## Heusler TiFe2Sn (space group Fm-3m), -0.8% biaxial strain in the (001) plane
PET-OMat-S (machine-learned potential) results
remark: without LO-TO splitting
highest zone-center phonon frequency: 262 cm⁻¹

## HINa2O (space group Pnma)
PBE+D3(BJ) results
remark: doubtful: it includes the strain energy of another functional's geometry
formation energy: -1.41 eV per atom

## Fe3PtCo2 intermetallic (space group P4/mmm)
LAK results
density of states within about 0.2 eV of the Fermi level: 0.461 states/eV per atom
spin polarisation near the Fermi level: -48.43 %
largest spin moment on one atom: 3.264 μB

## HfTi3O8 (space group P2/m), -0.5% biaxial strain in the (100) plane
DFT (LDA) results
remark: doubtful
mean electron effective mass: 0.92 electron masses

## Pb2SSe, two-dimensional (2D) nanosheet, +0.5% in-plane biaxial strain
revPBE results
calculated band gap: 1.53 eV

## titanium niobium silicide TiNbSi4 (space group Pmma), (001) biaxial strain, ε = -3%
DFT-PBEsol results
volume: 13.8 Å³ per atom

## strontium nickel cobalt oxide Sr2NiCoO6 (space group P4/mmm)
DFT-PBEsol results
density of states within about 0.2 eV of the Fermi level: 0.827 states/eV per atom
spin polarisation near the Fermi level: -76.83 %
largest spin moment on one atom: 1.832 μB

## CN2Ta3 (space group Amm2), (010) biaxial strain, ε = +1%
PET-OMAD-S (machine-learned potential) results
volume: 11.6 Å³ per atom

## CdS2Se2Zn3 (space group P3m1)
DFT-PBE results
calculated smallest direct gap: 1.185 eV

## gallium aluminum phosphide Ga5AlP6 (space group Cm)
DFT-PBE results
hole mass (harmonic mean over directions): 0.220 m_e

## zinc manganese fluoride ZnMnF4 (space group P4/mmm)
DFT-PBE results
formation energy: -2.21 eV per atom

## hafnium titanium telluride HfTiTe6, two-dimensional (2D) nanosheet
DFT-PBE results
density of states within about 0.2 eV of the Fermi level: 0.375 states/eV per atom

## molybdenum arsenide MoAs (space group P63/mmc)
DFT (LDA) results
density of states within about 0.2 eV of the Fermi level: 0.500 states/eV per atom
mean Fermi velocity: 5.350 10⁵ m/s

## magnesium cadmium zinc telluride MgCd2ZnTe4 (space group Pm)
GLLB-SC results
hole mass (harmonic mean over directions): 0.282 m_e

## zirconium tantalum niobium nitride ZrTaNbN3 (space group Imm2), under uniaxial strain of -0.5% in the [100] direction
DFT-PBE results
volume: 11.2 Å³ per atom

## cadmium mercury zinc sulfide CdHgZnS3 (space group P3m1), (0001) biaxial strain, ε = +1%
DFT-PBE results
lowest optical phonon at the zone centre (negative if imaginary): 31.47 cm⁻¹

## indium gallium aluminum oxide InGa2AlO6 (space group R3)
SevenNet-l3i5 (machine-learned potential) results
formation energy: -2.01 eV per atom

## rhombohedral BaO3Ti (space group R3m), pressure: 15 GPa
PET-OMAD-S (machine-learned potential) results
volume: 11.6 Å³ per atom
experiment: BaO3Ti (R3m) at ambient pressure: volume 12.84 Å³/atom (diffraction)

## aluminum niobium nitride Al3Nb3N8 (space group Pm)
PET-OMat-S+D3(BJ) (machine-learned potential) results
formation energy: -0.91 eV per atom

## O14P4V2Zn (space group P-1)
PBEsol+U results
volume: 11.4 Å³ per atom

## TiMoIr3Co3 intermetallic (space group P-4m2), (001) biaxial strain, ε = -1%
DFT-PBE results
density of states within about 0.2 eV of the Fermi level: 0.688 states/eV per atom
energy relative to the unstrained cell: 4.031 meV/atom
mean in-plane stress, positive in tension: -4.811 GPa

## NaTiO2 (space group R3m)
DFT-PBEsol results
volume: 10.5 Å³ per atom

## tungsten molybdenum nitride W2MoN3 (space group P-6m2), +2% (0001) biaxial strain, out-of-plane dimension fixed
PET-MAD-S 1.6 (machine-learned potential) results
lowest optical phonon at the zone centre (negative if imaginary): 56.82 cm⁻¹

## titanium tantalum carbide TiTaC2 (space group P2/m), under uniaxial strain of -0.75% in the [001] direction
DFT-r2SCAN results
longest distance from Ti to its first shell of neighbours: 2.222 Å
mean transverse strain: 0.171 %